GaScO3 (R3c, #161), (11-20) facet, 7.7 Å slab by GGA-PBEsol => calculated bandgap energy 2.87 eV
In8Sb7As (Fmm2) by GGA-PBEsol => a 9.150 Å, b lattice parameter 18.29 Å, lattice parameter c 12.93 Å, density ρ 5.667 g/cm^3, mean nearest-neighbour (NN) spacing 2.766 Å, average distance from In to its 4 nearest neighbors 2.801 Å
W2NbC3 (Cm) by SevenNet-l3i5 (machine-learned potential) => bulk elastic modulus 301 GPa
Al2PAs (R3m, #160), (11-20) facet, 11.9 Å slab by DFT-LDA (remark: doubtful: it includes the strain energy of another functional's geometry) => surface energy per unit area 0.96 J/m²
Ni3Si (Pm-3m) by GGA-PBE => a 3.505 Å, density ρ 7.871 g/cm^3, mean nearest-neighbour (NN) spacing 2.479 Å, shortest interatomic distance 2.479 Å [experiment: a = 3.5 Å (L1_2), density = 7.91 g/cm³ (X-ray)]
TaNbO4 (Pmmm) by DFT-LDA => formation energy -3.11 eV atom⁻¹
HfZrO4 (I41/a), (110) surface, 5.4 Å film by DFT-LDA => E_vac − E_VBM 5.52 eV
Ti2SiO6 (C2) by GGA-PBEsol => density ρ 2.298 g/cm^3, mean nearest-neighbour (NN) spacing 1.707 Å, a 9.360 Å, b lattice parameter 5.612 Å, lattice parameter c 6.046 Å, angle between the a and c axes of the conventional cell 90.36 deg
TiGeSi (Fdd2, #43), (010) facet, 6.4 Å slab by GGA-PBEsol => DOS within ~0.2 eV of EF 0.969 states/eV per atom
Al5Ag (C2/m, #12), (100) facet, 21.0 Å slab by GGA-PBEsol => WF 4.10 eV
Ni (Fm-3m, #225), (111) facet, 10.0 Å slab by PW91 => calculated bandgap energy 0.00 eV [experiment: bulk Ni (Fm-3m): band gap = 0 eV (a metal, no gap)]
cubic Na3SbSe4 (I-43m, #217), As-on-Se substitution, 1/16 substitution by PBE+D3(BJ) => net μ_spin per cell 1 μB, largest on-site spin moment 0.701 μB
Be3ZnSTeSe2 (Cm) by GGA-PBE => cell volume per atom 19.4 Å³ per atom
fcc Ir (Fm-3m) by MEAM (force field) => cell volume per atom 14.2 Å³ per atom [experiment: volume = 14.15 Å³/atom (diffraction)]
In4TeSSe2 (Cm, #8) by PBE+D3(BJ) => formation energy -0.44 eV atom⁻¹
epsilon-InSe by PBE+D3(BJ) => calculated largest gap near EF 0.318 eV, calculated HOMO-LUMO gap 0.318 eV [experiment: band gap = 1.31 eV (4 K, near-band-edge photoluminescence peak)]
InAl (P4/mmm, #123), (101) facet, 7.7 Å slab by GGA-PBE => calculated bandgap energy 0.00 eV
TaNbAsP (Imm2), (100) surface, 10.1 Å film by GGA-PBE => WF 4.68 eV
HfO2 (P42/nmc), (100) surface, 7.1 Å film by DFT-LDA => E_vac − E_VBM 6.20 eV
Al4PAsSb2 (R3m, #160) by HSE => calculated bandgap energy 1.11 eV
Hf2SeTe3 (P3m1, #156), Bi-on-Te substitution (site 3 of 3), 1/12 substitution by r2SCAN+rVV10 => a 3.812 Å, lattice parameter c 14.05 Å, mean dopant–neighbour distance over the 3 closest atoms 3.164 Å, volume change per atom -0.414 %
PrMg2 (I4_1/amd, #141) by PET-OMat-S (machine-learned potential) => cell volume per atom 27.5 Å³ per atom [experiment: PrMg2 (Fd-3m): volume = 27.33 Å³/atom (diffraction)]
PdCo, (100) film, around 8 Å thick, {110} surface in the parent cubic setting, substitutional Ir on the outermost Pd sites by GGA-PBEsol => WF 4.76 eV
RuMoN2 (Pnnm, #58), (100) facet, 4.9 Å slab by DFT-LDA => DOS within ~0.2 eV of EF 0.721 states/eV per atom
AlInN2 (P3m1, #156) by PBE+D3 (remark: doubtful: it includes the strain energy of another functional's geometry) => formation energy -0.62 eV atom⁻¹
alpha-MnS (Fm-3m, #225), (001) facet, 10.2 Å slab by GGA-PBE (remark: not the ground state) => calculated bandgap energy 0.00 eV
NdRh2Si2 (I4/mmm) by GGA-PBE => DOS within ~0.2 eV of EF 0.471 states/eV per atom
ZrHf3O8 (Amm2, #38), neutral O vacancy defect (site 3 of 6), 24-atom cell, μi = μi(pure element) by GGA-PBEsol => defect formation enthalpy ΔHf 6.09 eV
ε-GaTe (P-6m2), sheet, 2 layers by HSE06@PBE => calculated bandgap energy 1.57 eV [experiment: GaTe (C2/m): band gap = 1.67 eV (nanostructure, 4 layers, room-temperature photoluminescence peak)]
rock-salt LuS (Fm-3m), (001) surface, 8.0 Å film by GGA-PBEsol => WF 2.54 eV
WRuNb2O8 (P-1, #2) by GGA-PBE => cell volume per atom 10.5 Å³ per atom
ZrHfSi2O8 (I-4m2, #119), neutral Zr-on-Si antisite defect (site 1 of 2), 36-atom host supercell by RPBE => calculated largest gap near EF 4.705 eV, calculated HOMO-LUMO gap 4.705 eV